DFT results

Bi2WO6 (C2/m) was studied in r2SCAN, where its volume equals 13.8 Å³ per atom. As measured, it has a volume of 14.40 Å³/atom (diffraction).

Nb2Mo3O14 (Cm, no. 8) (no spin) was studied in r2SCAN+rVV10, where its formation energy equals -2.37 eV per atom.

Ba2PdGaSiP (Pmm2, no. 25) was studied in r2SCAN+rVV10, where its bulk modulus equals 63 GPa.

RuPt2Sb2As2Te2 (Pbca, no. 61) was studied in r2SCAN+rVV10, where its density equals 10.05 g/cm³, its energy above competing phases equals 52 meV/atom and its cohesive energy equals 4.40 eV/atom.

Ti6C5O (P4/mmm) was studied in PBEsol, where its formation energy equals -1.22 eV per atom.

Within r2SCAN, Ti2CS (P63/mmc) is found to have a bulk modulus of 189 GPa. Experiment gives it a bulk modulus of 140 GPa (hexagonal MAX phase, polycrystal, 298 K, sound velocities).

GdIn15Ge8Te48 (P1) was studied in r2SCAN+rVV10, where its shear modulus equals 13 GPa and its Young's modulus equals 32 GPa.

LiSc3Pd2 (Fd-3m) was studied in r2SCAN, where its magnetic moment equals 0.00 μB per atom.

the ZnGaAlO4(001) surface (Imma, no. 74) was studied in r2SCAN, where its ionization energy equals 6.58 eV.

NbAgHg (Cmme, no. 67) was studied in r2SCAN, where its density equals 11.49 g/cm³, its energy above competing phases equals 108 meV/atom, its cohesive energy equals 3.13 eV/atom and its states at Fermi level equals 0.53 per eV per atom.

Within r2SCAN+U, CaV7O8 (C2/m, no. 12) is found to have a bulk modulus of 175 GPa.

full-Heusler Fe2TaAl (Fm-3m, no. 225) (start: r²SCAN) was studied in G0W0@r2SCAN, where its least direct gap by G0W0 from r2SCAN equals 0.72 eV and its excess of the least direct gap over the band gap by G0W0 from r2SCAN equals 0.20 eV.

Within r2SCAN, vacancy-ordered double perovskite Cs2TeCl6 is found to have a magnetic moment of 0.00 μB per atom.

LaIr5 (Imma) was studied in r2SCAN, where its spin polarisation of the current, negative for the minority spin equals 0.00 %, its lowest plasma frequency of any direction equals 2.63 eV, its highest plasma frequency of any direction equals 2.77 eV, its resistivity times mean free path equals 17.7 10⁻¹⁶ Ω m², its resistivity times mean free path, along the best axis equals 16.7 10⁻¹⁶ Ω m² and its resistivity times mean free path, along the worst axis equals 18.4 10⁻¹⁶ Ω m².

Within r2SCAN, Ni3Zn (Pm-3m, no. 221) is found to have a bulk modulus of 193 GPa.

Within r2SCAN+rVV10, the (0001) surface of 2H-MoTe2 (P63/mmc) is found to have an ionization energy of 5.05 eV. When it is measured, the ionisation energy is 4.9 eV ((0001) face, photoemission).

the InGaN2(210) surface (Pna21, no. 33) was studied in r2SCAN+rVV10, where its surface energy equals 1.89 J/m².

Within the study of doping limits (r2SCAN+rVV10, against HSE06's band edges), Sb2TeSe2 (Pnma, no. 62) is found to have a p-type doping limit above the valence-band top of -0.03 eV.

YbIr3Ge2 (Imma, no. 74) was studied in r2SCAN, where its volume equals 17.0 Å³ per atom.

CuMg4O5 (C2/m, no. 12) was studied in r2SCAN+U, where its largest atomic moment equals 0.67 μB, its magnetisation equals 0.00 T and its lead of parallel spins over the best other order equals -34 meV per magnetic atom.

Ni6Mo2Sb2O17 (R32, no. 155) was studied in r2SCAN+U+rVV10, where its density equals 5.52 g/cm³ and its energy above competing phases equals 60 meV/atom.

Within HSE06, Li3Sb(OH)6Cl2 (P63mc, no. 186) is found to have a computed band gap of 4.86 eV.

La2SiO5 (P21/c, no. 14) was studied in r2SCAN, where its formation energy equals -3.60 eV per atom.

HgTa2PS2 (P-6m2, no. 187) was studied in r2SCAN, where its density equals 9.07 g/cm³, its cohesive energy equals 5.21 eV/atom and its states at Fermi level equals 0.356 per eV per atom.